Formula  Symmetry  Case  Method  Remark  Volume [Å³/atom]  expt.
MoN  P63/mmc  -  PET-MAD-S 1.6 (machine-learned potential)  -  10.0  MoN (P63mc): volume 10.01 Å³/atom (diffraction)
CuMgSe2  R3m  +1% uniaxial strain along [0001]  PET-OMat-S (machine-learned potential)  -  23.8  -
Ge2 Ni1 Pd1  Pmn2_1, #31  +1% uniaxial strain along [001]  r²SCAN  -  14.8  -
O6 Pb1 Sr1 Ti2  I4mm, #107  -1.5% uniaxial strain along [001]  MACE-MPA-0 (machine-learned potential)  -  12.6  -
cubic perovskite YAlO3  Pm-3m, #221  at 2 GPa  PET-OMat-S (machine-learned potential)  -  10.1  YAlO3 (P63/mmc) at ambient pressure: volume 12.34 Å³/atom (diffraction)
NaCl-type CuO  -  -  GGA-PBEsol  -  9.1  CuO (C2/c): volume 10.13 Å³/atom (diffraction)
Al2 O5 Si1  Cmcm, #63  -  GGA-PBE  -  9.5  Al2 O5 Si1 (P-1): volume 9.17 Å³/atom (298 K, diffraction)
C1 Nb1  P-6m2, #187  -  GGA-PBEsol  -  11.3  C1 Nb1 (Fm-3m): volume 11.16 Å³/atom (diffraction)
MgCd2HgTe4  Pm  -  SevenNet-0+D3(BJ) (machine-learned potential)  -  34.5  -
Hg1 Y1  Fm-3m, #225  -  GGA-PBEsol  -  27.7  Hg1 Y1 (Pm-3m): volume 24.96 Å³/atom (diffraction)
ordered Ga0.5In0.5As  C2/m, #12  -  r²SCAN  -  20.9  -
Ag1 Cu5 Sn2  Pm, #6  -  GGA-PBE  -  15.8  -
S1 Sn3 Te2  P-3m1, #164  -  PBE+U  -  29.9  -
Ge3 Mn3 Nd2 Sn2  Ibam, #72  -  GGA-PBE  -  20.1  -
Ag1 In1  P3m1, #156  +0.8% uniaxial strain along [0001]  PET-OMat-S (machine-learned potential)  -  21.9  -
L10 AuPd  P4/mmm  -  WC  -  15.8  -
Cl1 Fe1 O3 Sr2  P4/nmm, #129  spins ferromagnetic  GGA-PBEsol  -  15.4  Cl1 Fe1 O3 Sr2 (P4/nmm): volume 15.72 Å³/atom (diffraction)
Ni1 O6 Ta2  P-1, #2  -  GGA-PBEsol  -  12.2  Ni1 O6 Ta2 (P42/mnm): volume 11.33 Å³/atom (diffraction)
Hg6 Se1 Te5  P3m1, #156  -  GGA-PBEsol  -  33.8  -
C1 Ge1 Si4  P3m1, #156  -  GFN1-xTB (tight binding)  -  18.6  -
Al3 As3 In1 N1  Cm, #8  +2% biaxial strain in the (001) plane  GFN1-xTB (tight binding)  -  19.7  -
ordered Ga0.2Sc0.8N  R-3m, #166  -  GGA-PBEsol  -  10.8  -
ordered Zn0.5Hg0.5Te  R3m, #160  +1% biaxial strain in the (0001) plane  DFT-LDA  -  30.9  -
CrFeHgZn  P4mm  at 8 GPa  GGA-PBEsol  not the ground state  13.8  -